First-principles data

* Ti3ZnGa6 intermetallic in Cmmm: DFT-r2SCAN bulk modulus 116 GPa
* sodium rhodium titanium oxide NaRhTiO4 in Cmc21: DFT-r2SCAN volume 10.5 Å³/atom
* sodium aluminum zirconium bromide Na3AlZrBr10 in R3m: DFT-HSE06 calculated least direct gap 4.02 eV
* lead monosulfide in P213: r²SCAN+rVV10 volume 29.9 Å³/atom [lab value: PbS (Fm-3m): volume 26.15 Å³/atom (diffraction)]